Compound	Space group	System	lab value	Functional	Remark	Result
Ca4Cu2S5O	C2/m	-	-	DFT (PBEsol)	-	formation enthalpy -1.5 eV atom⁻¹
Zr<sub>5</sub>Ga<sub>3</sub> (101)	I4/mcm	film 7.2 angstroms in thickness	bulk Zr5Ga3 (D8_8 (Mn5Si3 type), P63/mcm): band gap = 0 eV (a metal, no gap)	HSE06 hybrid DFT	-	calculated band gap E<sub>g</sub> 0.0 eV
CsYSnCl<sub>6</sub> (11-20)	P312	film 7.2 angstroms in thickness	-	DFT (PBEsol)	-	mean nearest-neighbor separation 2.622 Å; film thickness t from the outermost nuclear positions 6.148 Å; min. internuclear distance 2.464 Å
SrTe	P63/mmc	(10-10) surface, 8.0 Å film	-	PBEsol+D3(BJ)	-	surface energy 0.8 J/m^2
Ru2WNbTa2	Cmmm, No. 65	neutral antisite Nb on the Ru sublattice, supercell size: 24 atoms	-	r2SCAN meta-GGA	-	average DOS within approximately ±0.4 eV of the Fermi level 0.473 states/eV per atom
L12 MnPt<sub>3</sub>	-	-	-	PBEsol+DMFT	-	largest long-lived d-shell local moment in the paramagnetic state 3.900 Bohr magnetons; max. d-shell μ<sub>inst</sub> 4.015 Bohr magnetons
TaRhZn<sub>2</sub>	P4mm	neutral zinc-on-rhodium antisite, 32-atom supercell, referenced to the pure elements	-	DFT (PBEsol)	-	energy of formation 1.4 eV
Hg3Zn2Te5	C2	(100) surface, 10.0 Å film	-	r2SCAN meta-GGA	-	calculated E<sub>g</sub>^dir 1.590 eV
HfTaNb (100)	I4mm	film 5.0 angstroms in thickness	-	HSE06 hybrid DFT	-	calculated band gap E<sub>g</sub> 0.0 eV
monoclinic MgWO<sub>4</sub>	-	hafnium replacing tungsten, on 1 of 8 sublattice sites	-	HSE06 hybrid DFT	-	energy of substitution 1.4 eV
Ba<sub>2</sub>PtPdGa<sub>6</sub>	R-3m	neutral platinum-site vacancy, simulation box of 40 atoms	-	rev-vdW-DF2	-	average DOS within approximately ±0.4 eV of the Fermi level 0.369 states/eV per atom
Cd<sub>6</sub>SSe<sub>5</sub> (100)	Cmmm	film 8.4 angstroms in thickness	-	PET-MAD-S 1.6 (machine-learned potential)	-	surface energy 0.3 J/m^2
In2AuCoSb2	R-3m	(11-20) surface, 6.7 Å film	-	r2SCAN meta-GGA	-	surface energy 0.7 J/m^2
Mg2Rh	I4/mmm	neutral Mg vacancy, 27-atom cell	-	HSE06 hybrid DFT	-	average DOS within approximately ±0.4 eV of the Fermi level 0.273 states/eV per atom
RbICl (100)	P-1	film 18.3 angstroms in thickness	-	DFT-LDA	-	electron affinity (EA) 3.8 eV
ScZrP<sub>2</sub> (110)	P4/mmm	film 10.5 angstroms in thickness	-	HSE06 hybrid DFT	doubtful	electron work function 3.6 eV
TiSi2C3	P3m1	(11-20) surface, 4.7 Å film	-	DFT (PBEsol)	-	surface energy 2.5 J/m^2
Sc<sub>4</sub>FeCo<sub>3</sub> (100)	I4/mmm	film 10.8 angstroms in thickness	-	HSE06 hybrid DFT	-	electron work function 3.9 eV
Cs2ZrCl6	Fm-3m	(110) surface, 14.6 Å film	Cs2ZrCl6 (Fm-3m): optical gap = 4.77 eV (nanostructure, UV-visible absorption onset)	HSEsol	-	calculated E<sub>g</sub>^dir 4.985 eV
CaAuBi<sub>2</sub> (100)	I4/mmm	film 11.7 angstroms in thickness	-	DFT (PBEsol)	-	mean nearest-neighbor separation 3.034 Å; film thickness t from the outermost nuclear positions 9.654 Å; min. internuclear distance 2.846 Å
Ni<sub>2</sub>PtI<sub>9</sub>	P3	-	-	PBEsol+DMFT	-	largest long-lived d-shell local moment in the paramagnetic state 0.426 Bohr magnetons; max. d-shell μ<sub>inst</sub> 1.025 Bohr magnetons; quasi-particle mass in units of the bare band mass 1.410
Pd<sub>2</sub>AgSn<sub>4</sub>	C2/m	-	-	r2SCAN meta-GGA	-	average DOS within approximately ±0.4 eV of the Fermi level 0.357 states/eV per atom
Hf<sub>4</sub>Mn<sub>2</sub>Fe<sub>5</sub>Co	C2/m	-	-	HSE06 hybrid DFT	doubtful: it includes the strain energy of another functional's geometry	formation enthalpy 0.0 eV atom⁻¹
Ta<sub>2</sub>W<sub>2</sub>Mo (0001)	R-3m	film 13.7 angstroms in thickness	-	HSE06 hybrid DFT	-	calculated band gap E<sub>g</sub> 0.0 eV